Computed values

| formula | symmetry | case | functional | remark | result | experiment |
|---|---|---|---|---|---|---|
| trigonal Hg₃SSeTe | No. 156 | - | r2SCAN | - | elastic constant C44 10.73 GPa; Poisson's ratio (Hill average) 0.378; longitudinal speed of sound in a polycrystal 2.902 km/s; transverse speed of sound in a polycrystal 1.284 km/s; elastic Debye temperature 138.1 K | - |
| ZrAsBr | - | 2D sheet, +2.4% uniaxial strain in its plane, at right angles to a shortest lattice vector | PET-OMat-S (machine-learned potential) | - | energy relative to the unstrained cell 3.630 meV/atom; uniaxial stress, positive in tension 1.102 N/m | - |
| NiZnSn2 | P-3m1 | -3% biaxial strain in the (0001) plane | SevenNet-l3i5 (machine-learned potential) | - | volume 19.2 Å³ per atom | - |
| trigonal InAl₄GaN₆ | No. 156 | - | LDA | - | lattice constant a 3.164 Å; lattice constant c 15.46 Å; density 4.664 g/cm³; mean distance to the nearest neighbour 1.902 Å | - |
| hexagonal YMn₃Nb₃Ge₆ | No. 183 | +0.8% biaxial strain in the (0001) plane | optB86b-vdW | - | density of states within about 0.4 eV of the Fermi level 0.510 states/eV per atom; spin polarisation near the Fermi level 8.66 %; largest spin moment on one atom 2.064 μB | - |
| tetragonal zirconium orthogermanate (ZrGeO₄) | No. 115 | - | WC | - | mean electron effective mass 0.24 electron masses | - |
| trigonal NiIrCo | No. 156 | - | PBEsol | doubtful | volume 11.9 Å³ per atom | - |
| ZrTiCu2 | Amm2 | +1.6% biaxial strain in the (100) plane | optB86b-vdW | - | density of states within about 0.2 eV of the Fermi level 1.163 states/eV per atom; mean Fermi velocity 1.972 10⁵ m/s | - |
| monoclinic Pt₂IrNiSi₄ | No. 6 | +3% uniaxial strain along [001] | PET-MAD-S 1.6 (machine-learned potential) | - | energy relative to the unstrained cell 7.599 meV/atom; uniaxial stress, positive in tension 5.704 GPa | - |
| orthorhombic nickel diantimonide (NiSb₂) | No. 58 | - | PBE | - | volume 21.6 Å³ per atom | volume 20.95 Å³/atom (diffraction) |
| Ti2MoS4Se2 | - | sheet | PW91 | doubtful | electron affinity 6.14 eV | - |
| monoclinic CoMnV₂O₇ | No. 5 | - | PBEsol | - | lattice constant a 6.222 Å; lattice constant b 8.452 Å; lattice constant c 5.027 Å; density 4.221 g/cm³; mean distance to the nearest neighbour 1.775 Å; β of the conventional cell 102.7 ° | - |
| orthorhombic In₃P₂As | No. 20 | - | PET-OMat-S (machine-learned potential) | - | shear modulus (Hill average) 29.26 GPa; Young's modulus (Hill average) 74.34 GPa; highest zone-centre vibration of the computed cell 305.1 cm⁻¹; energy relative to the I-4m2 order -1.208 meV/atom | - |
| trigonal MgZn₂O₃ | No. 156 | at 6 GPa | rigid-ion Morse (force field) | - | volume 11.4 Å³ per atom | - |
| hcp Cd | P63/mmc | -1% biaxial strain in the (0001) plane | PBE | - | mean Fermi velocity 12.74 10⁵ m/s; energy relative to the unstrained cell 2.569 meV/atom; mean in-plane stress, positive in tension -1.468 GPa | - |
| hexagonal Pd₄GeTi | No. 187 | at 9 GPa | PBEsol | - | volume 14.1 Å³ per atom | - |
| rhombohedral ordered Ga₀.₅Al₀.₅Sb | No. 160 | - | LAK | - | volume 30.8 Å³ per atom | - |
| GeSi2O6 | C2 | +1.5% uniaxial strain along [001] | HSE06@PBE | - | calculated band gap 6.47 eV | - |
| SrBa2F6 | P-3m1 | - | PBE | - | volume 19.6 Å³ per atom | - |
| trigonal SnGeSi | No. 156 | - | PBE | - | formation energy 0.10 eV per atom | - |
| face-centered cubic gold | - | - | PBE | - | density of states within about 0.2 eV of the Fermi level 0.291 states/eV per atom; mean Fermi velocity 13.31 10⁵ m/s; Drude plasma energy (mean over directions) 8.757 eV; resistivity times mean free path, ρλ (mean over directions) 8.652 10⁻¹⁶ Ω m² | plasma energy 8.89 eV (Drude fit to optical data) |
| rhombohedral Li₈WO₆ | No. 148 | - | r2SCAN | doubtful | density of states within about 0.4 eV of the Fermi level 0.440 states/eV per atom | - |
| cubic BaSrZr₂O₆ | No. 225 | - | PBEsol | - | lowest optical phonon at the zone centre (negative if imaginary) -149.0 cm⁻¹; mean electronic relative permittivity 4.786; long-wavelength refractive index (mean over directions) 2.188; birefringence (extraordinary less ordinary index) 0.000 | - |
| NdS | Fm-3m | - | SCAN | - | net magnetic moment 1.76 μB per atom | - |